Calculated properties

- LiAlO₂ (lithium aluminate) (Aem2): DFT-PBEsol volume 10 Å³ per atom [observed: LiAlO2 (P41212): volume 10.52 Å³/atom (diffraction)]
- cubic TiLaO₃: DFT-r2SCAN volume 12 Å³ per atom [observed: volume 12.05 Å³/atom (diffraction)]
- Ti₂SiGe (Pmmm): LAK volume 16 Å³ per atom
- Hf2ZrSnS8 (P1), P1 order: rev-vdW-DF2 volume 23 Å³ per atom
- YCoIn₅ (P4/mmm): DFT-r2SCAN volume 22 Å³ per atom
- C₆H₈Cl₆Cu₂N₄ (P-1): r2SCAN+D3(BJ) (remark: not the ground state) volume 13 Å³ per atom [observed: volume 13.16 Å³/atom (293 K, diffraction)]
- LuCoGe₃ (I4mm): DFT-PBEsol volume 17 Å³ per atom
- chalcopyrite CuBSe₂ (I-42d): DFT-PBEsol volume 17 Å³ per atom